compound  space group  system  method  remark  result  experiment
Ti2Nb2MoCo3  P4/mmm  4 + 4 superlattice  PET-OMat-S (machine-learned potential)  -  mean atomic volume 14.6 Å³/atom  -
cesium aluminum bismuth hydride (CsAlBiH)  P3m1, No. 156  -  r2SCAN meta-GGA  -  mean atomic volume 30.5 Å³/atom  -
Zr6FeSe2  P-62m  -  HSE06 hybrid DFT  -  calculated band gap E$_{g}$ 0.00 eV  -
cubic BaPbO3  Pm-3m  -  RPA@r2SCAN  -  E$_{form}$ -1.90 eV per atom  -
tetragonal CoGe2MoNiPd  #99  superlattice with 2/2 periodicity  DFT (PBEsol)  doubtful: the average over energy may be far from the value at the Fermi level itself, and can even change the other way  N(E) within ~0.4 eV of E$_{F}$ 0.900 states/eV per atom  -
cobalt aluminum germanide (Co$_{2}$Al$_{2}$Ge)  P$\bar{3}$m1, No. 164  -  DFT (PBEsol)  -  E$_{form}$ -0.45 eV per atom  -
4H-carborundum  P6$_{3}$mc, No. 186  -  GFN1-xTB (tight binding)  -  mean atomic volume 11.3 Å³/atom  SiC (24-layer polytype, R3m): volume 10.37 Å³/atom (diffraction)
TiNbMoRu4Ag  P4mm  2 + 2 superlattice  PET-MAD-S 1.6 (machine-learned potential)  -  E$_{form}$ -0.17 eV per atom  -
BaSrCd2Bi2H2  P21/m  2 + 2 superlattice  HSE06 hybrid DFT  doubtful  k (589 nm) 0.678  -
cubic antiperovskite Ba$_{3}$SnO  -  -  SevenNet-l3i5 (machine-learned potential)  -  E$_{form}$ -1.42 eV per atom  -
Mn2Rh2Co2AlGa  P-4m2  1 + 1 superlattice  SevenNet-l3i5 (machine-learned potential)  -  mean atomic volume 12.9 Å³/atom  -
W-Pt-Co compound WPt$_{2}$Co  Ama2, No. 40  -  HSE06 hybrid DFT  -  magnetic moment per atom 0.48 μB/atom  -